{"compound": "Pb3Si3N8", "space_group": "P-6", "method": "r²SCAN0", "theoretical smallest direct gap [eV]": 2.058}
{"compound": "AgSbSe", "space_group": "Pnma", "system": "under uniaxial strain of +1.6% in the [001] direction", "method": "SG4", "volume [Å³/atom]": 28.4}
{"compound": "Hg4Zn3Se2Te5", "space_group": "R3m", "method": "PET-OMat-S (machine-learned potential)", "lowest optical phonon at the zone centre (negative if imaginary) [cm⁻¹]": 15.27}
{"compound": "SiAl2C", "space_group": "R-3m", "method": "HSE06", "remark": "doubtful: it includes the strain energy of another functional's geometry", "formation energy [eV/atom]": 0.11}
{"compound": "PbSrTi2O6", "space_group": "P4/mmm", "method": "r²SCAN", "theoretical band gap [eV]": 2.31, "experiment": "Pb0.5Sr0.5TiO3 (alloy): optical gap = 3.55 eV (film)"}
{"compound": "HgBeP", "space_group": "P6_3/mmc", "method": "optPBE-vdW", "formation energy [eV/atom]": 0.07}
{"compound": "zinc-blende BeTe", "system": "under +4.5% shear between [110] and [001]", "method": "HSE06", "theoretical band gap [eV]": 2.41, "experiment": "unstrained BeTe (F-43m): band gap = 2.8 eV"}
{"compound": "FeCu3Ni3", "space_group": "I4mm", "method": "HSE06", "remark": "doubtful: it relaxed to a cell whose proportions differ from the given one's by over 8%", "formation energy [eV/atom]": 0.02}
{"compound": "BaPbUCoO6", "space_group": "P4/nmm", "method": "PBEsol+U", "remark": "doubtful", "net magnetic moment [μB/atom]": 0.30}
{"compound": "Fe5Co2Ni", "space_group": "Cmm2", "system": "under uniaxial strain of +1% in the [100] direction", "method": "SOGGA", "density of states within about 0.2 eV of the Fermi level [states/eV per atom]": 1.140, "spin polarisation near the Fermi level [%]": -34.93, "largest spin moment on one atom [μB]": 2.410}
{"compound": "Na2Li2TiS2O2", "space_group": "C2/m", "system": "at p = 12 GPa", "method": "r²SCAN", "volume [Å³/atom]": 11.9}
{"compound": "MgCu2SiS4", "space_group": "I-42m", "method": "N12", "volume [Å³/atom]": 18.1, "experiment": "MgCu2SiS4 (Pmn21): volume = 18.83 Å³/atom (293 K, diffraction)"}
{"compound": "MgCdPt4Ga2", "space_group": "Cmmm", "method": "LDA (VWN)", "theoretical band gap [eV]": 0.00}
{"compound": "Ti8C2N3", "space_group": "C2/m", "system": "at p = 12 GPa", "method": "r²SCAN", "lattice constant a [Å]": 10.31, "lattice constant b [Å]": 5.943, "lattice constant c [Å]": 5.074, "density [g/cm³]": 5.100, "mean distance to the nearest neighbour [Å]": 2.061, "shortest distance from C to its first shell of neighbours [Å]": 2.071}
{"compound": "Ca2Si3O8", "space_group": "C2/m", "system": "cell parameters taken from Ca2Ge3O8", "method": "TPSS", "theoretical band gap [eV]": 4.09}
{"compound": "C4H10N2O4", "space_group": "P2_12_12_1", "system": "at p = 4 GPa", "method": "HSE06+D3(BJ)", "theoretical smallest direct gap [eV]": 6.760, "experiment": "C4H10N2O4 (P212121) at ambient pressure: optical gap = 5.1 eV (single crystal, UV-vis absorbance and diffuse reflectance edge)"}